Simulation summary

Calculations on NbW2MoSe8 (space group P-6m2) with DFT-LDA yield a density of states within about 0.4 eV of the Fermi level of 0.216 states/eV per atom.
With SevenNet-0 (machine-learned potential), we obtain for Cd4S2SeTe (space group Cm, no. 8) a bulk modulus of 42 GPa.
With DFT-LDA, we obtain for Hf3TiCN3 (space group I4mm, no. 107) a density of states within about 0.2 eV of the Fermi level of 0.306 states/eV per atom.
Calculations on HfZrN (space group Cmmm, no. 65) (under uniaxial strain of +2% in the [010] direction, other dimensions fixed) with r2SCAN meta-GGA yield a computed band gap of 0.00 eV.
When unstrained BiFeO3 (R3c) is measured, the ordered moment is 3.75 μB (for Fe). With DFT (PBE), we obtain for rhombohedral BiFeO3 (space group R3c) (+1% uniaxial strain along [11-20]) (remark: not the ground state) a density of states within about 0.2 eV of the Fermi level of 0.605 states/eV per atom, a spin polarisation near the Fermi level of -57.46 %, a largest spin moment on one atom of 3.369 μB, an energy relative to the unstrained cell of 0.401 meV/atom and a uniaxial stress, positive in tension of 1.162 GPa.
With rVV10, we obtain for SnZnS2 (space group Pm, no. 6) (+2% [100] uniaxial strain) a lattice constant a of 4.528 Å, a lattice constant b of 3.921 Å, a lattice constant c of 6.116 Å, a density of 3.918 g/cm³, a mean distance to the nearest neighbour of 2.393 Å and a shortest distance from Sn to its first shell of neighbours of 2.673 Å.
With DFT (PBE), we obtain for LuMn6GaGe5 (space group P6mm, no. 183) a lattice constant a of 5.156 Å and a lattice constant c of 8.132 Å.
With DFT (PBEsol), we obtain for RbAg3BrICl2 (space group P4/mmm, no. 123) a shear modulus (Hill average) of 9.50 GPa, a Young's modulus (Hill average) of 25.94 GPa, an elastic constant C11 of 80.06 GPa, an elastic constant C12 of 32.46 GPa and an elastic constant C13 of 12.85 GPa.
Calculations on ScTaPt2 (space group Amm2, no. 38) with MACE-MPA-0 (machine-learned potential) yield an energy of formation of -0.87 eV/atom.
Calculations on Ti2TaNbCo8 (space group R3m, no. 160) (pressure: 5 GPa) with DFT (PBEsol) yield a computed band gap of 0.00 eV.
Calculations on Nb3Sb (space group Pm-3n, no. 223) with DFT (PBEsol) (remark: doubtful) yield a density of states within about 0.2 eV of the Fermi level of 0.482 states/eV per atom.
With DFT (PBEsol), we obtain for Ti2NbVO8 (space group Cm) (+2% biaxial strain in the (001) plane) a largest spin moment on one atom of 1.384 μB, an energy relative to the unstrained cell of 9.375 meV/atom and a mean in-plane stress, positive in tension of 6.266 GPa.
Calculations on HfZrN2 (space group P4/mmm, no. 123) (-1.5% [110] uniaxial strain) with DFT (PBE) yield a volume of 11.8 Å³/atom.
With HSE03, we obtain for FeAlO3 (space group R32, no. 155) (pressure: 4 GPa) a computed band gap of 3.63 eV.
With SevenNet-l3i5 (machine-learned potential), we obtain for RuFeS4 (space group P2/m, no. 10) a lowest optical phonon at the zone centre (negative if imaginary) of 134.2 cm⁻¹.
Experiment gives MgZnO2 (alloy, P63mc) a band gap of 4.5 eV (film). Calculations on MgZnO2 (space group C2/m, no. 12) with HSE06@PBE yield a computed smallest direct gap of 4.221 eV.
With SCAN, we obtain for NiAs-type NbS (space group P63/mmc) a density of states within about 0.2 eV of the Fermi level of 0.651 states/eV per atom and a mean Fermi velocity of 5.348 10⁵ m/s.
With RPBE, we obtain for TaGeSi (space group P2) (at 8 GPa) a density of states within about 0.4 eV of the Fermi level of 0.330 states/eV per atom.
Calculations on AuYH4 (space group Cmmm, no. 65) with rev-vdW-DF2 yield a density of 7.393 g/cm³, a mean distance to the nearest neighbour of 1.787 Å, a lattice constant a of 4.672 Å, a lattice constant b of 6.404 Å, a lattice constant c of 4.353 Å and a mean distance from the Y site to its 2 nearest neighbours of 2.175 Å.
Calculations on Pt2GeSi (space group Pmc21) with MACE-MPA-0 (machine-learned potential) yield a volume of 16.0 Å³/atom.
Calculations on GeSi7 (space group R3, no. 146) (under biaxial strain of -1% in the (0001) plane) with DFT (PBEsol) yield a strain normal to the (0001) plane of 0.578 %.
In experiments on AlGa3N4 (alloy, P63mc), the band gap is 3.95 eV (film, 106 nm, 300 K, spectroscopic ellipsometry). Calculations on AlGa3N4 (space group P-6m2) with HSE06@PBE yield a computed smallest direct gap of 2.957 eV.
Calculations on Mg2CdZn3O6 (space group P3m1, no. 156) (under biaxial strain of +2% in the (11-20) plane) with HSE06@PBE yield a computed band gap of 2.57 eV.
Calculations on CoCu2Al3 (space group P4/mmm) with PET-OMat-S (machine-learned potential) yield a volume of 12.7 Å³/atom.